Crystal, Symmetry, Case, measured, Functional, Remark, Highest Γ-point phonon frequency [cm^-1]
FeNiAl₂, P4/mmm, on the lattice of FePdAl2, -, hybrid DFT (HSE06), without LO-TO splitting, 360
LaSc₂NO₂, P3̄m1, -, -, HISS, without LO-TO splitting, 600
Pd₄AuCu, P4/mmm, -, -, EAM (force field), without LO-TO splitting, 219
Ba₂Sn₃O₈, C2/m, -1.5% biaxial strain in the (001) plane, -, hybrid DFT (HSE06), without LO-TO splitting, 632
PtCuAl₄, R3̄m, -, -, MACE-MPA-0 (machine-learned potential), without LO-TO splitting, 285
Zr₃S₄Se₂, P3m1, -, -, rVV10, without LO-TO splitting, 321
InAl₅P₄As₂, P3m1, -, -, DFT-PBEsol, without LO-TO splitting, 457
CaAgAsO₄, Cmcm, -, -, DFT-PBEsol, without LO-TO splitting, 820
Rb₂PtSe₂, Immm, +1.2% biaxial strain in the (100) plane, -, SOGGA, without LO-TO splitting, 224
NbTiSb, P4/nmm, -, -, DFT-PBEsol, without LO-TO splitting, 328
BaS2, Immm, +2.4% biaxial strain in the (010) plane, "BaS2 (C2/c): highest zone-centre phonon 474 cm⁻¹ (nanostructure, Raman)", DFT-PBEsol, without LO-TO splitting, 477
HfNbZnC, P3̄m1, -, -, DFT-PBEsol, without LO-TO splitting, 647
wurtzite ZnSe, P63mc, +1% biaxial strain in the (11-20) plane, "unstrained ZnSe (zinc blende, F-43m): highest zone-centre phonon 205 cm⁻¹ (powder, 300 K, Raman scattering)", DFT-PBEsol, without LO-TO splitting, 209
CsMgBeBr₅, P1, on the lattice of CsMgBeCl5, -, hybrid DFT (HSE06), without LO-TO splitting, 563
ordered In₀.₅Ga₀.₅Sb, P4̄m2, +5.4% shear strain between [110] and [001], -, DFT (r2SCAN), without LO-TO splitting, 213
LiScAuIn, F4̄3m, -, -, PET-MAD-S 1.6 (machine-learned potential), without LO-TO splitting, 327
Li₂SnO₃, Cmmm, -, -, rigid-ion Morse (force field), without LO-TO splitting, 743
Ba3B2Ti3O12, P-62m, -, -, r²SCAN+D3(BJ)-ATM, without LO-TO splitting, 1333
In₆P₅N, C222, -, -, DFT-PBEsol, without LO-TO splitting, 454
Cs₂PbCl₂At₂, I4/mmm, "+2% uniaxial strain along [110], other dimensions held", -, DFT (r2SCAN), without LO-TO splitting, 97
alpha-ThSi2-type LaGe2, I41/amd, -, -, DFT-PBEsol, without LO-TO splitting, 219
Mo₈NbW, P1̄, -, -, DFT-PBEsol, without LO-TO splitting, 274
BaCd₂S₃, Immm, -, -, DFT (r2SCAN), without LO-TO splitting, 261
Ca₂CuO₂Cl, R3̄m, -, -, DFT-PBEsol, without LO-TO splitting, 646